Calculated properties

Within r²SCAN+rVV10 with HSE06 band edges, the Br_Te defect in orthorhombic Cs2Te3 in Cmc21 (site 8b at 0.25 0.33 0.85, in the growth that favours it most) is found to have an E_form at the VBM (q = +1) of -0.05 eV, an E_form at the VBM (q = 0) of 0.60 eV and an E_form at the VBM (q = -1) of 1.59 eV. Within r2SCAN, clinopyroxene magnesium metagermanate is found to have an average volume per atom of 10.9 Å³/atom. Measurements on it find a volume of 10.88 Å³/atom (293 K, diffraction). Within r²SCAN with HSE06 band edges, the O_S defect in tetragonal Zn2OS in I-42d (in the growth that favours it most) is found to have a defect formation energy at mid-gap of 0.20 eV. monoclinic FeB4O7 in P21/m was studied in r²SCAN+U, where its average volume per atom equals 7.7 Å³/atom. Within r²SCAN with HSE06 band edges, the C_O defect in orthorhombic Ga2O3 (gallia) in Pbcn (site 8d at 0.15 0.39 0.4, in the growth that favours it most) (remark: further charges may be stable) is found to have an E_form at the VBM (q = -2) of 11.68 eV. The V_Ti-F_O complex in rutile (titanium(IV) oxide) was studied in r2SCAN (remark: sensitive to the host's soft mode; F_O–v_Ti can rearrange into a lower defect), where its E_b ((F_O-V_Ti)′′′ formed from F_O• + V_Ti′′′′, > 0 is attractive) equals 0.31 eV. Within r²SCAN with HSE06 band edges, the Al_Mg defect in corundum-type Mg4Nb2O9 (site 4d at 1/3 2/3 0.31) (remark: further charges may be stable) is found to have an E(0/+) - E_VBM of 4.25 eV and an E_CBM - E(0/+) of 1.02 eV. The N_S defect in rhombohedral ZnInPS in R3m (in the growth that favours it most) was studied in r²SCAN with HSE06 band edges, where its defect formation energy at mid-gap equals 1.62 eV. Within r2SCAN, tetragonal V8Mn(110) surface in I4/mmm (top layer 3 V, then V2Mn) is found to have a γ_surf of 2.67 J m-2. The Cu_i defect in monoclinic NdCuS2 in P21/c (in the growth that favours it most) was studied in r²SCAN with HSE06 band edges (remark: further charges may be stable), where its defect formation energy at mid-gap equals 0.84 eV. Within r2SCAN, orthorhombic SrSi6(100) surface in Cmcm (top layer SrSi6, then SrSi6) is found to have a mean in-plane tensile surface stress of -1.5 N/m. Within HSE06, orthorhombic La3BO3N2(001) surface in Pnma (top layer La, then O, from the bulk band edges) is found to have a valence band maximum below the vacuum level of 3.35 eV. Within r²SCAN on a learned potential's paths, interstitial Cu diffusion in monoclinic Cu2CdSiSe2S2 in C2 (ion charge: 1, path: the easiest that leads in all three directions) is found to have a migration energy for three-dimensional diffusion of 0.31 eV. The (010) surface of PdAu2F8 in P21/c (ending in F over Au) was studied in r2SCAN, where its local moment on the palladium atoms nearest the surface equals 1.39 μ_B. B on Si's site next to Ga on Si's site in alpha-quartz SiO2 in P3221 was studied in HSE06 (remark: the host may rearrange around B_Si–Ga_Si(0)), where its E_b (p-type limit, E_F = E_v, > 0 is attractive) equals 0.93 eV and its E_b (neutral pair from neutral constituents, > 0 is attractive) equals 1.34 eV. Within r²SCAN with HSE06 band edges, Sm on Sr's site in SrSc2(SeO3)4 in P-1 is found to have a zero-phonon energy for hole capture at a centre of charge -1 of 2.89 eV, a reorganization energy for hole capture by the q = -1 defect of 1.25 eV, an average phonon energy for hole capture in charge state -1 of 57 meV, a lower limit on the Huang–Rhys factor for hole capture by a center of charge -1 of 22.1, a classical barrier height E_b for nonradiative h⁺ capture at q = -1 of 0.54 eV and an emission peak energy for radiative hole capture in charge state -1 of 1.64 eV.